Computed values

Crystal, Space group, Case, Theory, Remark, Result, experiment
ordered Ga0.2Al0.8N, I4/m, +1.5% uniaxial strain along [001], r²SCAN, -, lowest zone-center optical phonon frequency (negative if imaginary) 257.5 cm^-1; average κL at room temperature 26.49 W/(m K); κph(300 K) perpendicular to the c axis 27.31 W/(m K); lattice contribution to the c-axis thermal conductivity at room temperature 24.86 W/(m K); isotropic average of the lattice thermal conductivity tensor at room temperature in the absence of isotopic disorder 26.66 W/(m K), -
CaHgSe2, R-3m, -, GGA-PBEsol, -, lowest zone-center optical phonon frequency (negative if imaginary) 62.68 cm^-1, -
HfNb2Mo, P4/mmm, -, GGA-PBEsol, -, elastic modulus C13 122.2 GPa; elastic modulus C33 233.2 GPa; elastic modulus C44 39.86 GPa; Voigt-Reuss-Hill Poisson ratio ν_VRH 0.361; polycrystalline longitudinal elastic wave velocity vl 4.719 km/s; polycrystalline transverse sound velocity 2.203 km/s, -
RhCu2Al, F-43m, -, MACE-MPA-0 (machine-learned potential), -, mean atomic volume 12.9 A^3/atom, -
SrAuCuSi2, I-4m2, "+1.6% uniaxial strain along [001], other dimensions held", MS2, -, N(E) within ~0.2 eV of EF 0.305 states/eV per atom, -
anticotunnite Li2S, -, -, GGA-PBEsol, -, mean atomic volume 14.0 A^3/atom, Li2S (Fm-3m): volume = 15.62 Å³/atom (diffraction)
Ca2Pt3Ag, R-3m, -, r²SCAN, -, room-temperature resistivity 20.7 micro-ohm cm, -
CoNi2Ga3, P4/mmm, at 6 GPa, GGA-PBEsol, without LO-TO splitting, ω_max(Γ) 253 cm^-1, -
Ba2PbSrO4, P4/mmm, -, SevenNet-l3i5 (machine-learned potential), -, bulk modulus K 74 GPa, -
CrMn2Ni, P4/mmm, +1.5% uniaxial strain along [100], GGA-PBEsol, doubtful, N(E) within ~0.2 eV of EF 0.902 states/eV per atom; avg. Fermi velocity vF 2.084 10⁵ m/s; DOS spin polarization near EF -50.11 %; largest atomic spin magnetic moment 2.482 μB; elastic strain energy 0.691 meV atom⁻¹; uniaxial tensile stress (negative in compression) 1.525 GPa, -
LaPdCu2, R3m, -, HSE06, -, lowest zone-center optical phonon frequency (negative if imaginary) 69.54 cm^-1, -
Ag5Al, P4/mmm, at 1.5 GPa, HSE06, -, calculated VBM–CBM gap 0.00 eV, -
anticotunnite Li2O, -, -1% uniaxial strain along [010], r²SCAN, -, lowest zone-center optical phonon frequency (negative if imaginary) 160.9 cm^-1; ⟨ε∞⟩ 2.867; direction-averaged n(0) 1.693, "unstrained Li2O (Fm-3m): electronic permittivity = 2.68 (infrared reflectivity); unstrained Li2O (cubic, Fm-3m): refractive index = 1.644 (at 589 nm, 298 K)"
PtNiGe2Si2, R-3m, -, HSE06, without LO-TO splitting, ω_max(Γ) 303 cm^-1, -
Li2MgBr4, Cmmm, +1.5% shear strain between [100] and [001], GGA-PBEsol, without LO-TO splitting, ω_max(Γ) 344 cm^-1, -
BaIn2, P6/mmm, -, HSE06, -, calculated VBM–CBM gap 0.00 eV, -
Ag2SnGeBr6, R3, -, r²SCAN, doubtful: this method may have relaxed the cell to another structure than the given one; without LO-TO splitting, ω_max(Γ) 205 cm^-1, -
Nb4N4SO3, P1, -, r²SCAN, -, average nearest-neighbor distance around S (CN = 3) 2.387 Å, -
rock salt ZrN, -, "+3% uniaxial strain along [111], other dimensions held", vdW-DF3-opt1, -, N(E) within ~0.2 eV of EF 0.340 states/eV per atom; avg. Fermi velocity vF 9.730 10⁵ m/s; elastic strain energy 13.58 meV atom⁻¹; uniaxial tensile stress (negative in compression) 12.12 GPa, -
Sc2Au4ZnGa, P4/mmm, -, WC, doubtful: it includes the strain energy of another functional's geometry, E_f -0.65 eV atom⁻¹, -
KYIn2I3Cl3, P1, -, HSE06, -, highest Γ-point phonon frequency of the simulation cell 247.2 cm^-1, -
Sc2PBi, P63/mmc, at 1 GPa, r²SCAN, -, mean atomic volume 22.3 A^3/atom, -
KSrBi, F-43m, -, vdW-DF2, -, mean atomic volume 47.3 A^3/atom, -
TaFeRh2, P4/mmm, on the lattice of TaRuRh2, PBEsol+DMFT, -, calculated VBM–CBM gap 0.00 eV, -